Computed values

Task: estimate the PET-MAD, Reuss's bound at 300 K, on a structure that the potential relaxed and DFT didn't result for Mg7Si4O14(OH)2 [C2].
Answer: bulk modulus 131 GPa
Experiment gives Mg1.75SiH0.5O4 (alloy, hydrous wadsleyite, Imma) a bulk modulus of 153 GPa (single crystal, isothermal, K' fixed at 4, high-pressure X-ray diffraction).

Task: estimate the HSE06+D3 result for Ce3Ga3Ge2O10S3 [P-62c].
Answer: calculated least direct gap 3.16 eV

Q: What does DFT-LDA give for stannite-type Cu2ZnSnSe4?
A: The energy of formation is -0.35 eV/atom.
Experiment gives Cu2ZnSnSe4 (I-4) a formation enthalpy of -392 kJ/mol (calorimetry of direct synthesis from the elements).

Q: What does DFT-LDA give for thenardite (Na2SO4) [Fddd]?
A: The calculated least direct gap is 5.31 eV.

Q: What does HSE06 hybrid DFT give for tetragonal EuSe2 [I4/mcm] (at the r2SCAN+rVV10 geometry)?
A: The calculated band gap is 0.52 eV.

Task: estimate the DFT-LDA result for spinel ZnCr2S4 [Fd-3m].
Answer: elastic constant C33 153 GPa, elastic constant C44 38.5 GPa and elastic constant C66 38.5 GPa

Q: What does optB86b-vdW give for cubic Mg2Si [Fm-3m] (remark: without LO-TO splitting)?
A: The top optical phonon is 277 cm-1.
In the lab, it shows a highest zone-centre phonon of 267 cm⁻¹ (at 300 K).

Q: What does SCAN give for tetrahedrite Cu12Sb4S13?
A: The volume is 18.7 Å³/atom.
In experiments on it, the volume is 19.00 Å³/atom (295 K, diffraction).

Task: estimate the revPBE+D3 result for antifluorite Mg2Pb.
Answer: elastic constant C33 72.3 GPa, elastic constant C44 31.4 GPa and elastic constant C66 31.4 GPa
Experimentally, Mg2Pb (Fm-3m) has a C44 of 30.9 GPa.

Q: What does HSE06 hybrid DFT give for BeTe [F-43m] (on the r2SCAN structure)?
A: The calculated band gap is 2.68 eV.
As measured, it has a band gap of 2.8 eV (indirect).

Q: What does PBE+U give for EuVO4 [I41/amd]?
A: The lattice constant a is 7.338 Å and the lattice constant c is 6.423 Å.
Experimentally, it has a = 7.236, c = 6.365 Å (tetragonal zircon-type, 300 K, powder XRD).

Task: estimate the rVV10 result for tetragonal Cs2PdSe8 [I41/acd].
Answer: lattice constant a 15.110 Å and lattice constant c 12.939 Å

Task: estimate the LAK result for chalcopyrite ZnGeAs2.
Answer: energy of formation -0.25 eV/atom
In experiments on it, the formation enthalpy is -73.2 kJ/mol, or -0.19 eV/atom.

Task: estimate the B3LYP result for rock-salt CoO [Fm-3m].
Answer: volume 9.9 Å³/atom
In experiments on it, the volume is 9.68 Å³/atom (diffraction).

Task: estimate the DFT-LDA result for cubic Mn3Si [Fm-3m].
Answer: spin moment of Mn 1.68 μB
Measurements on it find an ordered moment of 0.19 μB (single crystal, for Mn, single-crystal neutron diffraction).

Task: estimate the PBE0 result for orthorhombic MgCr2O4 [Cmcm] (remark: in its own antiferromagnetic order).
Answer: net moment 0.00 μB/atom